K6CdTe4 (P63mc): theory against experiment

Band gap
- calculated, r2SCAN+D3(BJ): 2.06 eV
- calculated, DD-RSH-CAM with spin-orbit coupling: 3.11 eV
- calculated, r2SCAN+rVV10: 1.91 eV
- calculated, PBE+D3(BJ): 1.64 eV
- calculated, DD-r2SCANH with spin-orbit coupling: 3.04 eV
- calculated, HSE06@PBE: 2.31 eV
- calculated, HSE: 2.38 eV
- calculated, GGA-PBE: 1.66 eV
- calculated, r²SCAN: 2.07 eV
- calculated, PW91: 1.67 eV
- experiment: 2.51 eV (powder, optical)